First-principles data

Formula; Symmetry; Case; Method; Remark; Result; experiment
willemite-II Si3N4; I-43d; -; PBEsol; -; structural energy difference relative to the P63/m form 84.12 meV/atom; -
YGaAl2N4; P3m1; -; LDA; -; lowest optical-branch frequency at the BZ center (negative for an imaginary mode) 63.28 cm⁻¹; -
fluorite MgF2; Fm-3m; -; revPBE+D3(BJ); -; heat of formation -3.32 eV atom⁻¹; MgF2 (sellaite, P42/mnm): formation enthalpy -1124.2 kJ/mol (298.15 K)
NiSe; R3m; -; r²SCAN; -; density of electronic states g(E) within roughly 0.2 eV on either side of the Fermi level 0.506 states/eV per atom; -
MnB2; P6/mmm; under an applied pressure of 20 GPa; PBEsol; -; atomic volume 6.9 Å3/atom; MnB2 (P6/mmm) at ambient pressure: volume 7.92 Å³/atom (diffraction)
LaYTa2O8; P2; +0.8% (001) biaxial strain; PBE; -; atomic volume 13.5 Å3/atom; -
CaMn3Co4O12; Im-3; -; PBE+U; -; heat of formation -1.74 eV atom⁻¹; -
ZrNiGe2; Pmn21; +1% (010) biaxial strain; PBEsol; -; atomic volume 15.9 Å3/atom; -
Ge2In2O5; P-3m1; -; HSE06; -; computed E_gap 1.05 eV; -
ordered W0.5Mo0.5O3; Amm2; +1% (001) biaxial strain; revPBE; -; "energy relative to the unstrained structure 2.361 meV/atom; avg. in-plane stress (+ = tension) 2.551 GPa"; -
SrCaPb2O6; P4/mmm; -; PBEsol; -; atomic volume 14.9 Å3/atom; -
YAlO3; R-3c; -; r²SCAN; -; εs 43.3; YAlO3 (Pnma): static permittivity 16 (298 K)
Na4SrCS; P-6m2; -; PBEsol; doubtful; density of electronic states g(E) within roughly 0.2 eV on either side of the Fermi level 0.185 states/eV per atom; -
ordered Sn0.5Si0.5O2; Pmmm; under an applied pressure of 5 GPa; GLLB-SC; -; computed E_gap 4.43 eV; -
Si2CGe; Cm; (010) biaxial strain, ε∥ = -3.6%, ε⊥ = 0; PET-OMat-S (machine-learned potential); -; "energy relative to the unstrained structure 40.68 meV/atom; avg. in-plane stress (+ = tension) -12.75 GPa"; -
FeCrO4; -; 2D slab; RPBE; -; net magnetization 0.70 μB/atom; -
MgZn3O4; P3m1; -0.5% biaxial strain in the (0001) plane; LDA; -; computed minimum direct band gap 1.410 eV; Mg0.25Zn0.75O (alloy, wurtzite, P63mc): band gap 3.8 eV (film, 300 K, optical absorption)
ordered KCl0.75Br0.25; R-3m; +3% (0001) biaxial strain; WC; -; effective mass of electrons 0.43 mₑ; -
HfTaC2; P2/m; -; PBE; -; density of electronic states g(E) within roughly 0.4 eV on either side of the Fermi level 0.257 states/eV per atom; -
CsCl-type TiRu; -; +3.6% (111) biaxial strain; r²SCAN; -; "density of electronic states g(E) within roughly 0.2 eV on either side of the Fermi level 0.241 states/eV per atom; mean Fermi speed 6.424 10⁵ m/s; energy relative to the unstrained structure 39.55 meV/atom; avg. in-plane stress (+ = tension) 11.83 GPa"; -
Pb2TiMnO6; P4/mmm; -; r²SCAN; -; "density of electronic states g(E) within roughly 0.2 eV on either side of the Fermi level 0.138 states/eV per atom; spin polarization near the Fermi level 69.60 %; largest atomic spin magnetic moment 2.886 μB"; -
ScGaO3; R3c; -; PBEsol; -; effective mass of electrons 0.48 mₑ; -
ordered Mg0.6Zn0.4O; R-3m; +3.38% [1-100]/[11-20] shear strain; SevenNet-l3i5+D3(BJ) (machine-learned potential); -; "energy relative to the unstrained structure 3.187 meV/atom; tangential stress 3.161 GPa"; -
Hf4CN3; I4/mmm; under an applied pressure of 12 GPa; LAK; -; density of electronic states g(E) within roughly 0.2 eV on either side of the Fermi level 0.232 states/eV per atom; -
Cs2AgYI6; P4/mmm; -; r²SCAN; -; effective mass of electrons 0.55 mₑ; -
InB5N4As2; Cm; using the InB5N4P2 cell parameters; rev-vdW-DF2; -; "mean NN distance 1.669 Å; average As-site bond length (3 nearest neighbors) 2.090 Å"; -
ordered In0.5Al0.5Sb; P3m1; -; PBEsol; -; "transverse acoustic velocity vT in polycrystalline form 2.183 km/s; elastic Debye temperature θD 228.8 K"; -
ordered Sn0.25Si0.75; P-4m2; (001) biaxial strain, ε∥ = +3%, ε⊥ = 0; PET-OMat-S (machine-learned potential); -; lowest optical-branch frequency at the BZ center (negative for an imaginary mode) 107.7 cm⁻¹; -
Al2TeSe; P-6m2; +1.5% shear strain between [11-20] and [0001]; PBEsol+D3; -; computed E_gap 0.67 eV; -
Sr2AlTaO6; P4/mmm; +1.5% biaxial strain in the (110) plane, other dimensions held; r²SCAN; -; "energy relative to the unstrained structure 6.664 meV/atom; avg. in-plane stress (+ = tension) 6.090 GPa"; -
monoclinic InGaO3; C2/m; +1.6% biaxial strain in the (001) plane, other dimensions held; LDA; -; computed minimum direct band gap 1.261 eV; unstrained InGaO3 (β-Ga2O3 type, C2/m): band gap 3.3 eV (approximate)
Dy3FeGaS7; P63; -; PBE; -; "cell length a 9.470 Å; lattice parameter c 6.210 Å"; a = 9.595, c = 6.111 Å (293 K, X-ray diffraction)